DFT results

r2SCAN meta-GGA gives CsBaRu4As4 (cesium barium ruthenium arsenide) [P4/mmm, No. 123] a theoretical density of 7.02 g/cm^3, an E_coh per atom of 4.60 eV per atom and a N(E_F) of 0.395 per eV per atom. HSE06 hybrid DFT predicts that GaAl(BO3)2 [R-3, No. 148] has a theoretical band gap E_g of 7.0 eV. r2SCAN+rVV10 predicts that MnIn23As7TeSe24 [Cm, No. 8] has a cell volume per atom of 29 Å3/atom. PBE0 gives BaCa(O2)2 [P-1, No. 2] (spin-unpolarized) a theoretical E_g (direct) of 5.74 eV and a theoretical density of 4.51 g/cm^3. r2SCAN meta-GGA predicts that a (10-14)-oriented surface of perovskite LaWN3 has a surface energy σ of 1.5 J m⁻². r2SCAN meta-GGA gives interstitial He in Lu6Ta3C8 [P-31m] (remark: in a cell of 17 atoms) an interstitial helium binding energy of -1.06 eV and a lattice volume expansion due to a single helium interstitial of 2.9 Å³. r2SCAN meta-GGA predicts that RbC9 (rubidium carbide) [P6_3/mmc, No. 194] has a theoretical density of 2.39 g/cm^3, an energy above the convex hull of competing phases of 15 meV/atom, an E_coh per atom of 6.97 eV per atom and a N(E_F) of 0.26 per eV per atom. the study of a defect in HSE06 (with r2SCAN+rVV10's lattice and size correction) predicts that a V_Se center in SiPSe [C2, No. 5] has an E_A − E_VBM of the defect (HSE06) of 2.11 eV. HSE06 hybrid DFT predicts that ZnMnO2 [I41/amd] has an E_form of -1.6 eV per atom. r2SCAN meta-GGA predicts that Pd3Cl8 (palladium chloride) [R-3m, No. 166] has a theoretical density of 3.79 g/cm^3, an E_coh per atom of 2.63 eV per atom and a N(E_F) of 0.645 per eV per atom. r2SCAN+D4 gives WTe5S4O30 [P-1, No. 2] an E_form of -1.2 eV per atom. Measurements on AgInSe2 (I-42d) find a band gap of 1.18 eV. an optimally tuned hybrid with spin-orbit coupling gives chalcopyrite AgInSe2 [I-42d] a theoretical band gap E_g of 1.1 eV. HSE06 hybrid DFT gives NaSi3BO8 [P21] a theoretical E_g (direct) of 7.46 eV. the study of a defect (r2SCAN, against HSE06's band edges) gives a Co_i center in BeAl2SiN4 [Pna2_1, No. 33] a defect formation energy (DFE) with E_F at the center of the band gap, under defect-favoring growth conditions of 5.44 eV and a mid-gap formation enthalpy ΔH_f of the Co interstitial (Δμ_Co = 0 relative to the element) of 5.44 eV. r2SCAN meta-GGA predicts that a (010)-oriented surface of Ta7N9 (tantalum nitride) [C2/m, No. 12] has a surface energy σ of 1.4 J m⁻². PBEsol ΔSCF, scaled to measurement predicts that La3Sb5O12 [I-43m, No. 217] has an estimated E_abs (Ce³⁺, lowest 4f→5d) of 2.99 eV. r2SCAN meta-GGA gives a (310)-oriented surface of gamma-Ge3N4 [Fd-3m, No. 227] a surface energy σ of 2.0 J m⁻². r2SCAN+U+rVV10 gives MoSiO2(PO4) [C2/c, No. 15] a maximum atomic magnetic moment μ_max of 1.73 Bohr magnetons, a saturation magnetization of 0.00 T and an energy by which FM order is favored over the best competing order of -26 meV per magnetic atom. r2SCAN+U+rVV10 predicts that Fe(SO4)(OH) [P-1] has an E_form of -1.5 eV per atom. a hybrid's calculation of manganese's light (HSE06 ΔSCF on r2SCAN+U's structure, scaled to measurement) predicts that NaLiCd2Al2F12 [P321, No. 150] has a photon energy of Mn(II) emission of 2.29 eV. r2SCAN meta-GGA predicts that the (110) surface of Rh2InAl [P4/mmm] (remark: on (110), next to Rh) has a kinetic barrier to dissociation of surface-bound H2 with the r2SCAN meta-GGA of 0.02 eV, a r2SCAN saddle-point energy for H2 dissociation of -0.61 eV and a r2SCAN dissociative adsorption energy of H2 (adjacent fragments) of -0.75 eV. r2SCAN meta-GGA gives NiZn3 intermetallic [I4/mmm, No. 139] a magnetization M of 0.0 Bohr magnetons per atom. r2SCAN meta-GGA gives the (111) surface of Ti4AuGa2Al9 [I4/mmm] a surface energy σ of 1.3 J m⁻². r2SCAN+rVV10 predicts that MgHgZn2Te4 (magnesium mercury zinc telluride) [I-4, No. 82] has a theoretical density of 5.81 g/cm^3, an energy above the convex hull of competing phases of 11 meV/atom and an E_coh per atom of 2.55 eV per atom.